Simulation summary

PBE run on monoclinic Cu2H2OS (No. 6), +1.6% biaxial (001) strain at constant perpendicular cell length (remark: without LO-TO splitting) finished: top zone-centre optical mode = 3617 cm⁻¹
PBEsol run on B1 indium nitride (remark: without LO-TO splitting) finished: top zone-centre optical mode = 278 cm⁻¹ [expt.: InN (F-43m): highest zone-centre phonon 457 cm⁻¹ (film, Raman scattering)]